First-principles data

At the HSE level, Nd2PdTe3 (space group Pnma) (remark: 4f levels left out) shows a theoretical band gap of 0.58 eV.
At the band alignment in G0W0 (on r²SCAN's bands) level, the (0001) Ca₂(O₂)F₂ surface (space group P3̄m1, no. 164) (remark: the crystal distorts in a learned potential) shows an ionisation energy by G0W0 of 7.92 eV and an electron affinity by G0W0 at the most stable face of 0.78 eV.
According to r²SCAN, TbCo₂Ni₃ (space group Cmmm, no. 65) has an energy of formation of -0.23 eV per atom.
According to r²SCAN, LiPdCu (space group P3m1, no. 156) has a density of 7.52 g/cm³, an energy above competing phases of 33 meV/atom, a cohesive energy of 3.43 eV/atom and a states at Fermi level of 0.24 per eV per atom.
At the evGW0 level, CsHf2(PO4)3 (space group R-3c) shows a theoretical band gap of 8.98 eV.
At the r²SCAN level, interstitial Cu in Ba2Hf3O8 (space group C2/m) (remark: may include the filling of a band) shows a binding energy of one added Cu atom of -3.52 eV.
According to r²SCAN, La3Cu3In (space group Cmcm) (species: H2) has an energy given off on taking up H2 of 2.10 eV per molecule and a mass that the first step takes up as H2 of 0.14 %.
At the r²SCAN+U level, the (001) double perovskite Ca₂CrTaO₆ surface shows an adsorption energy of CO on a metal or metalloid ion of -0.72 eV.
At the r²SCAN level, the (105) surface of Pd3Cu2 (space group P4/mmm) shows a work function of 5.06 eV.
According to r²SCAN, the (201) surface of Gd2Pd2In (space group P4/mbm) has an adsorption energy of H by r2SCAN of -0.52 eV, an adsorption energy of N by r2SCAN of -0.82 eV and an adsorption energy of H less that of N by r2SCAN of 0.293 eV.
At the HSE level, BaCdPF (space group P4/nmm, no. 129) (carriers: holes) (remark: or more) shows a hole mass in HSE06 without spin-orbit coupling, in the heaviest direction of 50 mₑ.
At the r²SCAN level, YRhIn₂ (space group Cmcm, no. 63) shows a net moment of 0.00 μB per atom.
At the HSE06+D3 level, AgCuInAlTe4 (space group I-4) shows a theoretical band gap of 1.56 eV.
At the r²SCAN level, Li₄CoH₅ (space group I4/m, no. 87) shows a largest atomic moment of 1.44 μB, a magnetisation of 0.00 T and a lead of parallel spins over the best other order of -154 meV per magnetic atom.
According to r²SCAN+rVV10, the (011) Sr₃Zn₄Ge₄ surface (space group Immm, no. 71) has a surface energy of 1.02 J/m².
According to r²SCAN, the (010) YRhCd₂ surface (space group Cmcm, no. 63) (remark: on (010), next to Cd, Rh and Y) has a barrier to splitting adsorbed N2 in r2SCAN of 1.07 eV, a barrier to splitting gaseous N2 in r2SCAN of 0.66 eV, an energy of N2's fragments side by side in r2SCAN of -0.32 eV and a transition-state energy for splitting N2 in r2SCAN of 0.663 eV.
According to r²SCAN+rVV10, Y₄Co₄Ga (space group C2/m, no. 12) has an energy of formation of -0.21 eV per atom.
At the r²SCAN+rVV10 level, Ag₁₆In₁₅NbTe₂₄Se₈ (space group P1, no. 1) (remark: the magnetic order is undecided) shows a largest atomic moment of 1.14 μB, a magnetisation of 0.01 T and a lead of parallel spins over the best other order of 0.0 meV per magnetic atom.
According to DD-RSH-CAM with spin-orbit coupling, PbGeS2 (space group Pmc21) has a theoretical excess of the least direct gap over the band gap by DD-RSH-CAM of 0.40 eV.
At the HSE level, Ce₂SiBr₂ (space group R3̄m, no. 166) shows a theoretical least direct gap of 0.71 eV.
At the DFT-LDA level, ScMgMo (space group P4/nmm) shows a net moment of 0.00 μB per atom.
At the r²SCAN level, Sr₄Sn₁₁NbO₁₆ (space group P1, no. 1) shows a theoretical least direct gap of 0.65 eV.
At the r²SCAN level, Ti₂Al₃C₄ (space group P6₃/mmc, no. 194) shows a density of 3.86 g/cm³, an energy above competing phases of 34 meV/atom, a cohesive energy of 6.14 eV/atom and a states at Fermi level of 0.14 per eV per atom.
At the r²SCAN+rVV10 level, the (101̄0) RbMgCl₃ surface (space group P6₃/mmc, no. 194) shows an ionization potential of 6.80 eV.
According to r²SCAN, Li₅GaGe₂O₈ (space group Pc, no. 7) (elements: metals) has an energy of the cheapest swap of two unlike atoms of 0.13 eV.
At the RPBE level, the (112) surface of Ni2CuB (space group C2/m) (no spin) shows a work function of 4.87 eV.
According to r²SCAN for the defects, against the other code's G0W0 band edges, SbO(PO₄) (space group C2/c, no. 15) has a p-type doping limit above G0W0's valence-band top of 1.99 eV and a n-type doping limit below G0W0's conduction-band bottom of -0.54 eV.
According to HSE, Sr₃La(CN₂)₂F₅ (space group Cm, no. 8) has a theoretical least direct gap of 5.65 eV and a theoretical band gap with spin-orbit coupling of 5.48 eV.
At the HSE06 with spin-orbit coupling level, cubic Mg₂Si shows a theoretical band gap of 0.55 eV. As measured, it has a band gap of 0.71 eV (polycrystal).
According to r²SCAN, V₅Si₃N (space group P6₃/mcm, no. 193) has a density of 5.52 g/cm³, an energy above competing phases of 33 meV/atom, a cohesive energy of 5.46 eV/atom and a states at Fermi level of 0.65 per eV per atom.
According to the study of doping limits (r²SCAN, against HSE06's band edges), BaSrCaIn₆O₁₂ (space group P6̄, no. 174) has a n-type doping limit below the conduction-band bottom of 1.38 eV and a p-type doping limit above the valence-band top of 1.55 eV.
At the r²SCANh level, Zn₁₅SnSi₁₆As₁₆P₁₆ (space group C2, no. 5) shows an energy of formation of -0.31 eV per atom.